HSE06 hybrid DFT gives LaLuSc₂O₆ (Pmc2₁, orthorhombic) a calculated electronic band gap of 6.12 eV. Experiment gives TlFeSe2 (C2/m) an ordered moment of 2.1 μB (powder, for Fe, neutron diffraction). r2SCAN+rVV10 predicts that TlFeSe₂ (Fdd2, orthorhombic) has a largest atomic magnetic moment of 3.40 μ_B and a μ_0M of 0.00 T. r2SCAN meta-GGA predicts that KMoSe₂ (Cmmm, orthorhombic) has a theoretical density of 4.37 g/cm³, a formation energy with respect to competing phases of 181 meV/atom and a cohesive energy per atom of 3.65 eV atom⁻¹. r2SCAN meta-GGA predicts that YbZnF₄ (I4₁/a, tetragonal) (remark: the magnetic order is undecided) has a net magnetic moment μ of 0.03 Bohr magnetons per atom. r2SCAN meta-GGA gives VCoNi5 (Cm) (remark: the magnetic order is undecided) a largest atomic magnetic moment of 1.70 μ_B, a μ_0M of 0.52 T, a magnitude of the spin polarisation of the Fermi-level density of states of 28 % and a magnetic energy difference ΔE = E_other − E_FM (lowest-energy other order) of 3.4 meV per magnetic atom. r2SCANh gives CrBr2 (C2/m) a r2SCANh band gap of 2.49 eV and a minimum direct gap minus fundamental gap from r2SCANh of 0.04 eV. Measurements on SrTa2O6 (Pnma) find a volume of 13.12 Å³/atom (diffraction). RPBE predicts that strontium metatantalate (P4/mmm, tetragonal) (compare: structure) has a V_0 (RPBE) of 14.27 Å3/atom and a RPBE enthalpy of formation ΔH_f at 0 K of -2.833 eV atom⁻¹. r2SCAN+U predicts that huntite-type neodymium ferroborate has a ΔE_f of -2.49 eV atom⁻¹. r2SCAN meta-GGA predicts that K₂Fe₃As₄ (Ibam, orthorhombic) has a net magnetic moment μ of 0.00 Bohr magnetons per atom. r2SCAN meta-GGA gives La₂Mn₃N₄ (P1̄, triclinic) a largest atomic magnetic moment of 3.23 μ_B, a μ_0M of 0.00 T and a magnetic energy difference ΔE = E_other − E_FM (lowest-energy other order) of -510 meV per magnetic atom. r2SCAN meta-GGA predicts that Tl₂PtS₂ (Pbam, orthorhombic) has a theoretical density of 9.12 g/cm³, a formation energy with respect to competing phases of 29 meV/atom and a cohesive energy per atom of 3.62 eV atom⁻¹. r2SCAN+rVV10 gives KSbS₂ (Cc, monoclinic) a net magnetic moment μ of 0.00 Bohr magnetons per atom.